DFT results

Calculations on zinc-blende cuprous bromide with r2SCAN yield a volume of 22.5 Å³ per atom. In experiments on it, the volume is 23.09 Å³/atom (diffraction).